Calculated properties

orthorhombic SnTi₃N₄Cl₄ [Cmm2]; PET-OMat-S+D3(BJ) (machine-learned potential); polycrystalline shear modulus in the Voigt-Reuss-Hill approximation 28.69 GPa; polycrystalline Young's modulus (Hill) 71.00 GPa
CdHg4SSe4 [Imm2]; DFT-PBE; D_calc 7.032 g/cm3; average distance from each atom to its closest neighbor 2.659 Å; cell length a 4.385 Å; lattice constant b 21.93 Å; c-axis length 6.200 Å; mean bond length between the Hg site and its 4 nearest neighbours 2.696 Å
InAl7N8 [Cm]; mBJ; mh* (harmonic average over directions) 1.191 mₑ
tetragonal LiOH [P4/nmm]; PBE+D3(BJ); cell length a 3.512 Å; c-axis length 4.094 Å; D_calc 1.575 g/cm3; average distance from each atom to its closest neighbor 1.294 Å [experiment: a = 3.553, c = 4.348 Å (298 K, X-ray powder diffraction), density 1.46 g/cm³]
marcasite FeS2 [Pnnm], +2% biaxial strain in the (001) plane, other dimensions held; DFT (LDA) (remark: doubtful); ε(0) 29.2 [experiment: unstrained FeS2 (Pa-3): static permittivity 26.31 (infrared reflectivity oscillator fit)]
ZrTiGeSi3 [C2], +2% biaxial strain in the (001) plane; SevenNet-0 (machine-learned potential); strain energy Es 9.466 meV per atom; average in-plane stress (tensile positive) 4.531 GPa
orthorhombic ordered Sn₀.₅Ge₀.₅O₂ [Cmmm], -1.5% (010) biaxial strain; rigid-ion Morse (force field); atomic volume 10.4 Å3/atom
trigonal ordered WS₀.₅Se₁.₅ [P3̄m1], P3̄m1 ordered phase, 5% dissimilar pairs; rev-vdW-DF2; energy per atom referenced to the P3̄m1-ordered phase with 20% unlike pairs 0.130 meV per atom
fcc Ir [Fm-3m]; vdW-DF-cx; theoretical band-gap energy 0.00 eV [experiment: band gap 0 eV (fcc, a metal, no gap)]
Mn2GaAlGe2 [P4mm], -2.4% biaxial strain in the (110) plane, other dimensions held; DFT-PBEsol (remark: doubtful); strain energy Es 19.89 meV per atom
GeSb2S2Te2, sheet, -1.6% biaxial strain in its plane; DFT (r2SCAN) (remark: doubtful); ionization energy 6.34 eV
Ga2Al2SnO8 [C2/m], -1% biaxial strain in the (100) plane; DFT (r2SCAN); strain energy Es 2.506 meV per atom; average in-plane stress (tensile positive) -3.631 GPa
orthorhombic AgAsF₄ [Cmmm]; HSE06@PBE; theoretical Eg (direct) 3.912 eV
YNbO4 [P-4m2], on the lattice of ScNbO4; DFT (LDA); theoretical Eg (direct) 1.967 eV [experiment: unstrained YNbO4 (C2/c): band gap 4.1 eV (powder, absorption edge and luminescence excitation)]
thortveitite (Sc2Si2O7) [C2/m]; DFT-PBEsol; mh* (harmonic average over directions) 3.106 mₑ
Pb2SSe [Fd-3m]; MS2; mh* (harmonic average over directions) 0.112 mₑ